DFT results

formula	space group	case	functional	result	expt.
Na4SnSe4	P-421c	-	HSE06	theoretical E$_{gap}$ 2.48 eV	Na4SnSe4 (tetragonal): band gap 2.17 eV (single crystal)
LuThAu$_2$	Amm2, #38	-	r²SCAN	mass per unit volume 13.56 g/cc; energy above the convex hull of competing phases -2 meV atom⁻¹; E$_{coh}$ per atom 5.08 eV per atom; Fermi-level density of states 0.61 per eV per atom	-
SnHPO$_4$	P2$_1$/c, #14	-	r2SCAN+rVV10	mass per unit volume 4.06 g/cc; energy above the convex hull of competing phases -22 meV atom⁻¹; E$_{coh}$ per atom 4.87 eV per atom	density 4 g/cm³
CsPbLuF$_6$	P$\bar{1}$, #2	-	PBE	magnetic moment 0.00 μ_B/atom	-
Cs$_2$SO$_4$	P6$_3$mc, #186	-	r2SCAN+rVV10	formation energy from the elements -2.07 eV per atom	Cs2SO4 (orthorhombic, Pnma): formation enthalpy -1443 kJ/mol, or -2.137 eV/atom
CsNa$_2$BO$_3$	Pmmn, #59	-	r2SCAN+rVV10	formation energy from the elements -2.17 eV per atom	-
MgAlF$_5$	Cm, #8	-	HSE06	formation energy from the elements -3.63 eV per atom	-
Ba$_2$BiAcO$_6$	Fm$\bar{3}$m, #225	-	HSE06	theoretical E$_{gap}$ 3.61 eV	-
RaRhO$_3$	P6$_3$/mmc, #194	double counting: following, kelvin: 600	PBEsol+DMFT at 600 K	magnetic-ion PDOS normalized to the total DOS at the poorer DMFT gap edge (0 when the gap is absent or determined by a wide band) 0.0 %	-
H$_2$SiO	P$\bar{1}$, #2	-	r2SCAN+D4	V/N 12.2 Å³ per atom	-
Ba$_3$P$_2$S$_8$	C2/c, #15	-	r2SCAN+rVV10	V/N 25.5 Å³ per atom	-
Ti2CuAl5	P4/mmm	temperature: 300	self-consistent phonons (a learned potential corrected by PBEsol, on DFT's structure as the potential relaxed it when warm)	lowest static phonon frequency in the superlattice at room temperature (SCPH, PBEsol-corrected potential) 84 1/cm; static SCPH frequency of the lowest cell-doubling mode at room temperature with a PBEsol-corrected potential 84 1/cm; static frequency ω of the lowest-lying q = 0 optical phonon at room temperature by SCPH on a PBEsol-corrected potential 138 1/cm; anharmonicity measure σ at room temperature (SCPH, PBEsol-corrected potential) 0.19; V$_{atom}$ (300 K, SCPH, PBEsol-corrected machine-learned force field) 15.02 Å³ per atom; phonon free energy F$_{ph}$ (300 K, SCPH, PBEsol-corrected machine-learning force field) 14.0 meV atom⁻¹	-
B2 PdBe	-	-	PBE	V/N 11.3 Å³ per atom	volume 11.13 Å³/atom (diffraction)
ThNH	F$\bar{4}$3m, #216	-	HSE06 with spin-orbit coupling	difference between the direct and fundamental band gaps (HSE06+SOC) 0.73 eV; HSE06 energy gap without minus with spin-orbit interaction 0.44 eV	-
RbFeSe$_2$	I$\bar{4}$m2, #119	-	HSE06	magnetic moment 0.00 μ_B/atom	-
BeMnCl$_4$	I$\bar{4}$, #82	-	r2SCAN+U+rVV10	magnetic moment 0.00 μ_B/atom	-
Ni6BAs2	P-62m	-	r²SCAN	magnetic moment 0.00 μ_B/atom	-
CsLi$_2$TaS$_4$	Ama2, #40	-	r2SCAN+rVV10	formation energy from the elements -1.42 eV per atom	-
NiCr$_2$O$_6$	P4$_2$/mnm, #136	-	r2SCAN+U	formation energy from the elements -1.59 eV per atom	-
HfMo$_2$	Fd$\bar{3}$m, #227	-	r²SCAN	mass per unit volume 11.43 g/cc; E$_{coh}$ per atom 6.04 eV per atom; Fermi-level density of states 0.474 per eV per atom	HfMo2 (phase not stated): density 11.5 g/cm³ (approximate)
EuAu$_3$	P6$_3$/mmc, #194	-	r²SCAN	V/N 22.3 Å³ per atom	-
CeIn	Pm-3m	-	r²SCAN	magnetic moment 0.48 μ_B/atom	-
BaCo$_2$(PO$_4$)$_2$·H$_2$O	C2, #5	-	r2SCAN+U	V/N 11.8 Å³ per atom	-
NaLaVO$_4$	P4/nmm, #129	-	r2SCAN+U	energy gain of the FM state over the most stable alternative spin configuration -54 meV per magnetic atom	-
Rb2HgPdF6	P4/mbm	-	r²SCAN	mass per unit volume 5.79 g/cc; energy above the convex hull of competing phases 4 meV atom⁻¹; E$_{coh}$ per atom 3.29 eV per atom	-
Mn$_3$Al$_4$Cr$_2$O$_{12}$	I4$_1$/amd, #141	-	r2SCAN+U	formation energy from the elements -2.80 eV per atom	-
Li$_5$CuS$_3$	P3m1, #156	-	an optimally tuned hybrid with spin-orbit coupling	theoretical E$_{gap}$ 3.88 eV	-
U$_2$Ag$_9$Al$_8$	R$\bar{3}$m, #166	-	PBE	formation energy from the elements -0.02 eV per atom	-
Eu$_2$BrCl$_3$	Pmn2$_1$, #31	-	PBE	mass per unit volume 5.05 g/cc; energy above the convex hull of competing phases 17 meV atom⁻¹; E$_{coh}$ per atom 3.90 eV per atom	-
Mn$_2$RhPt	Fm$\bar{3}$m, #225	transition: Curie	r2SCAN linear response, mean field	linear-response mean-field estimate of the Curie point 531 K	-
La2PtSi2	C2/m	-	r²SCAN	smallest principal plasma frequency 1.49 eV; plasma frequency maximized over polarization directions 2.11 eV; v$_F$ (rms) 2.76 10⁵ m/s; ρ$_{0λ}$ 41.5 10⁻¹⁶ Ω m²; resistivity–mean free path product along the most favorable axis 34.6 10⁻¹⁶ Ω m²; worst-axis ρλ product 61.1 10⁻¹⁶ Ω m²	-
Cs3AgTe2	R-3c	-	r²SCAN	mass per unit volume 3.93 g/cc; E$_{coh}$ per atom 2.58 eV per atom	-